Simulation summary

formula  space group  system  lab value  theory  remark  result
ordered Cu2Si0.5Ge0.5Te3  #8  -2.4% biaxial strain in (100), no Poisson relaxation  -  HSE06  -  density of states within about 0.4 eV of the Fermi energy 0.086 states/eV per atom; strain energy Es 13.14 meV per atom; avg. in-plane stress (+ = tension) -3.484 GPa
BiO2Y2  #139  pressurized to 5 GPa  BiO2Y2 (ThCr2Si2 type, I4/mmm) at ambient pressure: a = 3.873, c = 13.25 Å (polycrystal, as-synthesized sample A, powder XRD Rietveld)  r²SCAN  -  cell parameter a 3.808 angstrom; cell parameter along the c axis 13.12 angstrom; density 7.308 g cm⁻³; mean nearest-neighbour (NN) spacing 2.454 angstrom; minimum first-shell distance around O 2.201 angstrom; distance from oxygen to the furthest atom in its first coordination sphere 2.201 angstrom
URhIn  P-62m  +1% biaxial strain in the (0001) plane  -  HSE06  -  density of states within about 0.2 eV of the Fermi energy 0.624 states/eV per atom; spin polarisation in the vicinity of the Fermi level 9.78 %; maximum spin magnetic moment on a single atom 2.070 μB
MgTa5O12  C2  -  -  HSE06  doubtful: a missing or small moment may come from starting with too little spin, or none  computed bandgap energy 0.00 eV
CV  #63  -  CV (NaCl type, Fm-3m): formation enthalpy = -102.6 kJ/mol  PBEsol  -  ΔHf -0.11 eV per atom
Mo4ReS6Te4  #160  pressurized to 2 GPa  -  rev-vdW-DF2  -  computed bandgap energy 0.00 eV
Au2BiSn  #8  -  -  PET-MAD-S 1.6 (machine-learned potential)  -  aggregate shear-wave velocity VS 1.171 km s⁻¹; θD from elastic constants 136.3 K
Ca2O4Re  #139  -  -  MACE-MPA-0 (machine-learned potential)  -  mean atomic volume 13.2 Å3/atom
BaCu4P2  #166  -3% isotropic strain within the (0001) plane  -  BEEF-vdW  -  computed bandgap energy 0.00 eV
Bi2NiRuTi2  #122  using the Zr2RuNiBi2 cell parameters  -  PBEsol  -  incompressibility 86 GPa
HgS4SnZn2  #121  -3% biaxial strain in (001), no Poisson relaxation  -  PBEsol  -  hole effective mass mh* harmonically averaged over directions 1.289 m0; strain energy Es 17.60 meV per atom; avg. in-plane stress (+ = tension) -4.078 GPa
HfSTe5Zr2  #8  -0.5% isotropic strain within the (001) plane  -  r²SCAN+rVV10  -  computed bandgap energy 0.00 eV
B2BaF2O3  #157  -  -  r²SCAN+rVV10  -  mean atomic volume 10.7 Å3/atom
TiS3  P21/m  +3% shear strain between [010] and [001]  unstrained TiS3 (P21/m): hole mass = 0.37 m_e (along a, nano-ARPES)  r²SCAN+D3(BJ)  doubtful  hole effective mass mh* harmonically averaged over directions 0.697 m0
AlLiO2  #194  pressurized to 12 GPa  -  HSE06  -  computed Eg (direct) 6.087 eV; hole effective mass mh* harmonically averaged over directions 1.194 m0
NbCrPt6  P4/mmm  -  -  LDA  -  total magnetic moment per atom 0.43 Bohr magnetons per atom